Calculated properties

[PET-OMat-S (machine-learned potential)] trigonal GaAlNP (space group P3m1), under uniaxial strain of +3% in the [0001] direction: volume = 15.7 Å³/atom
[r²SCAN] ThAu (space group Cmcm), +1.5% biaxial strain in the (001) plane: volume = 26.4 Å³/atom
[GGA-PBE] Sr3Ni8Sn4 (space group P63mc): volume = 18.5 Å³/atom
[GGA-PBEsol] rhombohedral ordered Ge₀.₇Si₀.₃ (space group R3m), (0001) biaxial strain, ε = +3%: volume = 23.1 Å³/atom
[MACE-MPA-0 (machine-learned potential)] tetragonal indium niobate (InNbO₄) (space group P4̄m2): volume = 11.7 Å³/atom; vs experiment: InNbO4 (P2/c): volume = 11.96 Å³/atom (diffraction)
[GGA-PBE] hexagonal Nb₅N₆ (space group P6₃/mcm), (101̄0) biaxial strain, ε = -0.8%: volume = 11.1 Å³/atom; vs experiment: unstrained Nb5N6 (P63/mcm): volume = 11.02 Å³/atom (diffraction)
[GGA-PBE] trigonal Y₂Al₅BN₈ (space group P3m1): volume = 11.9 Å³/atom
[GGA-PBE] hexagonal Li₂Co₃NbO₈ (space group P6₃mc), under uniaxial strain of +2.4% in the [112̄0] direction: volume = 9.7 Å³/atom
[PBE+D3(BJ)] rock-salt CsF (space group Fm-3m): volume = 27.6 Å³/atom; vs experiment: volume = 27.11 Å³/atom (diffraction)
[GGA-PBE] tetragonal Sr₂HfNbO₆ (space group P4/mmm): volume = 13.8 Å³/atom
[SevenNet-0 (machine-learned potential)] hexagonal tin carbide (SnC) (space group P6₃mc), (0001) biaxial strain, ε = +1%: volume = 16.7 Å³/atom
[GFN1-xTB (tight binding)] monoclinic Si₈CGe₇ (space group C2), (001) biaxial strain, ε = +1.5%: volume = 21.5 Å³/atom
[PET-OMat-S (machine-learned potential)] monoclinic MgCdZn₂O₄ (space group Pm), (100) biaxial strain, ε = +1%: volume = 13.4 Å³/atom
[r²SCAN] monoclinic lithium metaborate: volume = 9.1 Å³/atom; vs experiment: volume = 9.26 Å³/atom (diffraction)
[GGA-PBE] Sc2InGaN4 (space group P3m1), P3m1 order with 30% unlike pairs: volume = 14.3 Å³/atom
[MACE-MPA-0 (machine-learned potential)] cubic Cs₃GaCl₆ (space group Fm3̄m): volume = 36.6 Å³/atom
[GGA-PBEsol] monoclinic Cd₂Sn₂S₃Se (space group Cm): volume = 22.4 Å³/atom
[PET-OMat-S+D3(BJ) (machine-learned potential)] K2TeO3 (space group P-3): volume = 20.1 Å³/atom; vs experiment: volume = 20.11 Å³/atom (diffraction)
[revPBE] GeSi11 (space group P-4m2): volume = 21.0 Å³/atom
[GGA-PBEsol] monoclinic ordered Si₀.₅Ge₂.₅N₄ (space group Pm), under uniaxial strain of +1.5% in the [001] direction: volume = 12.1 Å³/atom
[vdW-DF2] LiTaO3 (space group R-3c): volume = 11.3 Å³/atom; vs experiment: LiTaO3 (R3c): volume = 10.57 Å³/atom (293 K, diffraction)
[PET-OMat-S (machine-learned potential)] ZnTa2O6 (space group P42/mnm), -0.8% uniaxial strain along [110]: volume = 11.8 Å³/atom; vs experiment: unstrained ZnTa2O6 (Pbcn): volume = 11.32 Å³/atom (diffraction)
[GGA-PBE] spinel zinc thiochromite, (001) biaxial strain, ε = -1.6%: volume = 17.7 Å³/atom; vs experiment: unstrained ZnCr2S4 (Fd-3m): volume = 17.72 Å³/atom (diffraction)
[LAK] hexagonal Ta₂VN₃ (space group P6̄), (0001) biaxial strain, ε = -0.75%: volume = 10.9 Å³/atom